Calculated properties

Task: estimate the MACE-MPA-0 (machine-learned potential) result for L1₀-ordered AgAu.
Answer: bulk modulus 103 GPa

Q: What does DFT (PBEsol) give for Pb4SnSe5 (R-3m)?
A: The lattice constant a is 4.291 Å, the lattice constant c is 52.59 Å, the density is 7.973 g/cm³, the mean distance to the nearest neighbour is 3.028 Å and the shortest distance between two atoms is 2.987 Å.

Q: What does DFT (PBE) give for Al1 Ga5 N4 P2 (P3m1)?
A: The density of states within about 0.4 eV of the Fermi level is 0.060 states/eV per atom.

Task: estimate the DFT (PBEsol) result for O2 Zr1 (Pnma).
Answer: lattice constant a 6.463 Å, lattice constant b 3.997 Å, lattice constant c 9.652 Å, density 3.282 g/cm³, mean distance to the nearest neighbour 1.985 Å and shortest distance between two atoms 1.941 Å
In experiments on O2 Zr1 (phase not stated), the density is 5.7 g/cm³ (298 K).

Q: What does HSE06@PBE give for the (111) cubic Cs2SnBr6 surface (18.7 Å slab)?
A: The theoretical smallest direct gap is 2.530 eV.

Task: estimate the HSE06@PBE result for a sheet of HfZr3Se8 (P-3m1) (2 layers).
Answer: theoretical smallest direct gap 1.105 eV

Q: What does DFT (PBEsol) give for Si5 Sn1 (P2/m)?
A: The density is 3.251 g/cm³, the mean distance to the nearest neighbour is 2.391 Å, the lattice constant a is 5.596 Å, the lattice constant b is 3.963 Å, the lattice constant c is 11.94 Å and the β of the conventional cell is 90.20 °.

Q: What does optB88-vdW give for Br substituting for Se in SnGe2SeTe2 (P3m1) (1 in 4) (remark: doubtful: it includes the strain energy of another functional's geometry)?
A: The substitution energy is 0.20 eV.

Q: What does DFT (PBE) give for the (11-20) As1 Ga3 P2 surface (P3m1) (7.8 Å slab)?
A: The ionization potential is 5.22 eV.

Task: estimate the DFT (PBE) result for the (100) O4 Ta1 Y1 surface (P2_1) (10.2 Å slab).
Answer: ionization potential 6.81 eV

Task: estimate the DFT (PBEsol) result for ZrGeSb (P4/nmm).
Answer: lattice constant a 3.782 Å and lattice constant c 8.595 Å

Task: estimate the rev-vdW-DF2 result for a neutral S-site vacancy (next to 3 W) in Mo1 S4 W1 (P-6m2) (-1% biaxial strain in the (0001) plane, 24-atom supercell).
Answer: theoretical widest gap near the Fermi level 0.629 eV and theoretical gap between filled and empty levels 0.629 eV
Experiment gives undoped Mo1 S4 W1 (alloy, P63/mmc) a band gap of 1.4 eV (photoluminescence at ambient conditions).

Task: estimate the DFT (PBE) result for Gd8 O8 S3 Se1 (P-3m1).
Answer: volume 17.6 Å³/atom

Q: What does HSE06@PBE give for a neutral Te-on-Cd antisite in wurtzite CdTe (P63mc) (36-atom cell)?
A: The theoretical widest gap near the Fermi level is 1.119 eV and the theoretical gap between filled and empty levels is 1.119 eV.
Experimentally, CdTe (P63mc) has a band gap of 1.47 eV (film, UV-Vis absorption).

Q: What does DFT (PBEsol) give for the (100) surface of Ta2Ga3 (P4/m) (22.1 Å film)?
A: The mean distance to the nearest neighbour is 2.644 Å, the distance between the film's outermost nuclei is 20.66 Å and the shortest distance between two atoms is 2.590 Å.

Q: What does DFT (PBE) give for Mg3 O5 Zn2 (Immm)?
A: The volume is 9.8 Å³/atom.

Task: estimate the r2SCAN meta-GGA result for Ga incorporated on the Ge sublattice in Ge1 Mg1 P2 (Pna2_1) (on 1 of 8 sublattice sites).
Answer: lattice constant a 6.715 Å, lattice constant b 8.117 Å, lattice constant c 6.504 Å, mean distance from the doped site to its 4 nearest neighbours 2.355 Å and change in volume per atom 0.076 %

Task: estimate the DFT (PBEsol) result for a (001)-oriented film of In (approximately 11 Å thick, with Al on the outermost In sites) (remark: doubtful: the k-mesh, or the interpolation on it, may be too coarse).
Answer: density of states within about 0.2 eV of the Fermi level 0.601 states/eV per atom

Q: What does DFT (PBEsol) give for Nb substituting for Mo (site 1 of 2) in δ-MoN (P63mc) (1 in 16)?
A: The density of states within about 0.4 eV of the Fermi level is 0.414 states/eV per atom.

Task: estimate the SevenNet-0 (machine-learned potential) result for the (010) Al2 As1 Ga3 Sb4 surface (Cm) (6.4 Å slab).
Answer: surface energy 0.40 J/m2

Q: What does DFT-LDA give for the (110) H1 Li1 surface (Fm-3m) (5.6 Å slab)?
A: The theoretical band gap is 3.01 eV.

Task: estimate the PET-MAD-S 1.6 (machine-learned potential) result for Ga3 N1 P2 (Cc).
Answer: formation energy -0.44 eV/atom

Task: estimate the PET-MAD-S 1.6+D3(BJ) (machine-learned potential) result for Al2AsSb (Cm).
Answer: bulk modulus 60 GPa

Task: estimate the DFT (PBE) result for As incorporated on the S sublattice in a sheet of Ga1 In1 S1 Se1 (on 1 of 9 sublattice sites).
Answer: ionization potential 5.70 eV

Task: estimate the DFT-LDA result for a free-standing 2D crystal of massicot (PbO) (2 layers thick).
Answer: ionization potential 5.03 eV

Task: estimate the r2SCAN meta-GGA result for neutral B at an interstitial site in Cs1 Mn1 Sb1 (P4/nmm) (supercell size: 24 atoms) (remark: doubtful).
Answer: net spin moment of the cell 0.004 μB and largest spin moment on one atom 4.096 μB

Q: What does WC give for the (100) Ga1 Ru3 surface (I4/mmm) (7.4 Å slab) (remark: doubtful: it includes the strain energy of another functional's geometry)?
A: The surface energy is 2.64 J/m2.

Task: estimate the DFT-LDA result for a neutral S-site vacancy (next to 1 Cu and 3 Ga) in Cu1 Ga1 S2 (Pmn2_1) (32-atom cell, μi = μi(pure element)) (remark: doubtful: it includes the strain energy of another functional's geometry).
Answer: formation energy 3.11 eV

Q: What does PBE+D3(BJ) give for a free-standing 2D crystal of In2 Se1 Te1 (R3m) (3 layers thick) (remark: doubtful)?
A: The electron affinity is 4.33 eV.

Q: What does non-SCC DFTB+LJ (tight binding) give for C4Si (R-3m)?
A: The theoretical smallest direct gap is 4.165 eV.

Task: estimate the DFT (PBEsol) result for the (010) Ge1 O4 Ti1 surface (Cmmm) (9.6 Å slab).
Answer: ionization potential 7.47 eV

Task: estimate the optB88-vdW result for TaNbN2 (P-6m2).
Answer: density of states within about 0.2 eV of the Fermi level 0.191 states/eV per atom and mean Fermi velocity 4.230 10⁵ m/s